First-principles data

Calculations on MnCo2Ge (space group Fm-3m) with optB86b-vdW yield a near-Fermi-level density of states (DOS, window half-width ≈ 0.4 eV) of 0.411 states/eV per atom, an electron spin polarization in an energy window around EF of 54.62 % and a maximum local spin moment of 2.973 μB. Experimentally, it has an ordered moment of 3.6 μB (L21, for Mn).
With MACE-MPA-0+D3(BJ) (machine-learned potential), we obtain for HfO₈Sn₃ (space group I4̄2m, tetragonal) a formation energy per atom of -2.3 eV/atom.
Calculations on a neutral O vacancy defect in a sheet of CdH₂O₂ (supercell of 35 atoms) with TPSS (remark: doubtful) yield an IP of 4.3 eV.
Calculations on a neutral Mo-on-W antisite defect (site 2 of 2) in MoS₈W₃ (space group P6̄m2, hexagonal) (supercell of 36 atoms) with TPSS yield a computed largest energy gap near the Fermi level of 0.857 eV and a computed ε(lowest unoccupied) − ε(highest occupied) of 0.857 eV. Measurements on Mo0.25W0.75S2 (alloy, P63/mmc) find a band gap of 2.27 eV (1 layer, 300 K, scanning tunnelling spectroscopy).
Calculations on the (010) surface of BiSb3S2Te4 (space group Cm) (6.3 Å film) with DFT-PBE yield a CBM depth below vacuum of 4.5 eV.
Calculations on Br incorporated on the S sublattice (next to 3 Cd and 1 Hg) in CdHgS₂ (space group P3m1, trigonal) (doped with 12.5% bromine) with DFT (LDA) yield a computed ε(lowest unoccupied) − ε(highest occupied) of 0.000 eV.
Calculations on a neutral C vacancy defect (site 2 of 3) in C₂GeSi₃ (space group Pmm2, orthorhombic) (supercell of 24 atoms) with DFT-PBE yield an average outward displacement of the defect's nearest neighbors of -0.052 Å and a largest atomic shift in the host crystal of 0.287 Å.
With DFT (LDA), we obtain for GeSe₂Sn (space group P2₁/m, monoclinic) a mean atomic volume of 24 A^3/atom.
With DFT-PBEsol, we obtain for the (11-20) surface of MgGeN2 (space group P3m1) (12.8 Å film) an IP of 4.7 eV.
With SevenNet-0 (machine-learned potential), we obtain for Hf₂NbO₈Ti (space group C2/m, monoclinic) a formation energy per atom of -3.1 eV/atom.
Calculations on a neutral O vacancy (6-fold site) in hexagonal La2O3 (space group P-3m1) (30-atom cell, O-rich) with DFT-PBE (remark: doubtful: it includes the strain energy of another functional's geometry) yield a formation enthalpy of 6.3 eV.
With DFT-PBEsol, we obtain for a (100)-oriented surface of Ir₃Rh (space group I4/mmm, tetragonal) (film thickness 7.6 Å) a work function φ of 5.6 eV.
Calculations on a (112̄0)-oriented surface of AsIn₅PSb₃ (space group R3m, rhombohedral) (film thickness 8.9 Å) with DFT-PBEsol yield a specific surface energy of 0.4 J/m².
With DFT-PBE, we obtain for Cd incorporated on the In sublattice in a sheet of GaInSeTe (doped with 25% cadmium) (remark: doubtful) a work function φ of 5.2 eV.
Calculations on Br₃KPb (space group Amm2, orthorhombic) with DFT-PBEsol yield a crystallographic density Dx of 4.313 g/cc, an average nearest-neighbor distance ⟨dNN⟩ of 3.053 Å, a unit cell dimension a of 5.842 Å, a lattice parameter b of 11.32 Å, a cell parameter along the c axis of 11.32 Å and a K–neighbour distance averaged over the 8 closest atoms of 3.697 Å.
Calculations on As₂Be₂Ca (space group P3̄m1, trigonal) with optB86b-vdW (remark: doubtful: it includes the strain energy of another functional's geometry) yield a formation energy per atom of -0.7 eV/atom.
With DFT-PBE, we obtain for HfSiO4 (space group P21) (remark: doubtful: it includes the strain energy of another functional's geometry) a formation energy per atom of -3.0 eV/atom. Experiment gives HfSiO4 (hafnon (zircon structure), I41/amd) a formation enthalpy of -2050.6 kJ/mol (298 K, drop solution calorimetry).
Calculations on AsNa₃Se₄ (space group P4̄2₁c, tetragonal) with DFT-PBE yield a unit cell dimension a of 7.427 Å, a cell parameter along the c axis of 7.475 Å, a crystallographic density Dx of 3.703 g/cc, an average nearest-neighbor distance ⟨dNN⟩ of 2.613 Å and a shortest nearest-neighbor distance of 2.363 Å.
With PBE0@PBE, we obtain for a 2D slab of As₄S₃Se₃ (space group Cm, monoclinic) (1-layer slab) (remark: doubtful) an IP of 6.0 eV.
With HSE06@PBE, we obtain for a 2D slab of Bi₂Te₃ an IP of 5.6 eV.
With DFT (LDA), we obtain for the (110) surface of MgCO3 (space group Pnma) (9.4 Å film) a computed minimum direct band gap of 3.593 eV.
With SevenNet-0 (machine-learned potential), we obtain for Ba₂O₆PbZr (space group P4/mmm, tetragonal) a mean atomic volume of 16 A^3/atom.
With MACE-MPA-0 (machine-learned potential), we obtain for Ge₄STe₃ (space group Pm3̄m, cubic) a Hill-averaged shear modulus GH of 33.65 GPa, a VRH Young's modulus of 83.51 GPa, an ω_max(Γ) of the simulation cell of 104.2 cm^-1, a Poisson's ratio (Voigt–Reuss–Hill average) of 0.241, a polycrystalline longitudinal sound velocity of 4.146 km/s and a polycrystalline shear wave velocity of 2.423 km/s.
With DFT (LDA), we obtain for MgCd4ZnSeS5 (space group Pm) a Se–neighbour distance averaged over the 4 closest atoms of 2.505 Å and a S–neighbour distance averaged over the 4 closest atoms of 2.467 Å.